Simulation summary

| compound | symmetry | system | method | remark | highest phonon wavenumber at q = 0 (without LO–TO splitting) [cm^-1] | lab value |
|---|---|---|---|---|---|---|
| Ga$_{4}$Se$_{3}$S | No. 186 | -2.4% biaxial strain in the (0001) plane | r2SCAN+D3(BJ) | without LO-TO splitting | 350 | unstrained Ga4Se3S (alloy, P-6m2): highest zone-centre phonon 324.9 cm⁻¹ (300 K, Raman scattering) |
| MgAg$_{2}$SiS$_{3}$Se | No. 8 | - | MACE-MPA-0 (machine-learned potential) | without LO-TO splitting | 456 | - |
| SrMgAl4 | P6/mmm | +2% uniaxial strain along [11-20], other dimensions held | PET-MAD-S 1.6 (machine-learned potential) | without LO-TO splitting | 306 | - |
| BaMgAg2V2O8 | P-3 | +0.75% uniaxial strain along [1-100] | DFT-r2SCAN | without LO-TO splitting | 878 | - |
| AlNiMoTi | No. 216 | - | DFT-HSE06 | without LO-TO splitting | 322 | - |
| beta-PbO2 | P42/mnm | +2.4% biaxial strain in the (100) plane | PET-OMAD-S (machine-learned potential) | without LO-TO splitting | 585 | unstrained PbO2 (P42/mnm): highest zone-centre phonon 653 cm⁻¹ (Raman) |
| HgPbSTe | No. 25 | - | DFT-r2SCAN | without LO-TO splitting | 224 | - |
| BaMgInSn2 | I-4m2 | - | SevenNet-0 (machine-learned potential) | without LO-TO splitting | 165 | - |
| Al$_{4}$P$_{3}$As | No. 160 | at 6 GPa | DFT-PBEsol | without LO-TO splitting | 486 | - |
| AgPd$_{2}$W | No. 123 | +1.5% biaxial strain in the (001) plane, other dimensions held | DFT-r2SCAN | without LO-TO splitting | 199 | - |
| AlGa$_{3}$In$_{2}$P$_{6}$ | No. 115 | - | GFN1-xTB (tight binding) | without LO-TO splitting | 388 | - |
| AuKSe$_{2}$O$_{8}$ | No. 2 | - | DFT-PBEsol | without LO-TO splitting | 961 | - |
| AuPt$_{2}$Hf | No. 139 | -1% biaxial strain in the (001) plane | DFT-r2SCAN | without LO-TO splitting | 153 | - |
| ilmenite-type MgGeO$_{3}$ | - | - | r2SCAN+D3(BJ)-ATM | without LO-TO splitting | 719 | highest zone-centre phonon 719 cm⁻¹ (powder, 293 K, Raman spectroscopy) |
| NbPt4 | I4/m | - | PET-OMat-S (machine-learned potential) | without LO-TO splitting | 172 | - |
| BaAs2 | P21/m | - | DFT-r2SCAN | without LO-TO splitting | 237 | - |
| Cs2NaLiZn2Se4 | C222 | - | DFT-PBEsol | without LO-TO splitting | 387 | - |
| AlCu$_{2}$Ru | No. 216 | - | PET-OMat-S (machine-learned potential) | without LO-TO splitting | 301 | - |
| Co$_{4}$Ca$_{2}$B$_{4}$ON | No. 65 | -2.4% uniaxial strain along [100] | CHGNet 0.3.0 (machine-learned potential) | without LO-TO splitting | 1013 | - |
| Al$_{3}$InN$_{3}$As | No. 160 | +1.5% biaxial strain in the (0001) plane | MACE-MPA-0 (machine-learned potential) | without LO-TO splitting | 710 | - |
| V3Mo5 | P4/mmm | at 16 GPa | DFT-HSE06 | without LO-TO splitting | 350 | - |
| omega-Ti | - | +1.5% uniaxial strain along [0001], other dimensions held | DFT-HSE06 | without LO-TO splitting | 244 | - |
| GaRhIrTi | No. 119 | - | PET-OMAD-S (machine-learned potential) | without LO-TO splitting | 251 | - |
| VYO$_{4}$ | No. 63 | - | DFT-r2SCAN | without LO-TO splitting | 942 | VYO4 (I41/amd): highest zone-centre phonon 890 cm⁻¹ (spontaneous Raman) |
| RhRuZrSc | No. 216 | - | DFT (LDA) | without LO-TO splitting | 257 | - |
| HfS3 | P21/m | +1.5% uniaxial strain along [010] | rVV10 | without LO-TO splitting | 492 | unstrained HfS3 (P21/m): highest zone-centre phonon 527 cm⁻¹ (298 K, Ag mode, Raman) |
| ε-Co$_{3}$N | - | +0.75% uniaxial strain along [0001] | DFT-PBEsol | without LO-TO splitting | 589 | - |
| CMn2 | P-3m1 | - | DFT-HSE06 | without LO-TO splitting | 559 | - |
| GaRuSr$_{2}$ | No. 160 | - | SevenNet-l3i5 (machine-learned potential) | without LO-TO splitting | 266 | - |
| Cu$_{4}$NiTa | No. 216 | - | SevenNet-l3i5 (machine-learned potential) | without LO-TO splitting | 411 | - |
| AgAu$_{4}$Ti | No. 12 | - | DFT-r2SCAN | without LO-TO splitting | 195 | - |
| Ga$_{2}$Al$_{5}$As$_{5}$Bi$_{2}$ | No. 160 | - | PET-OMat-S (machine-learned potential) | without LO-TO splitting | 359 | - |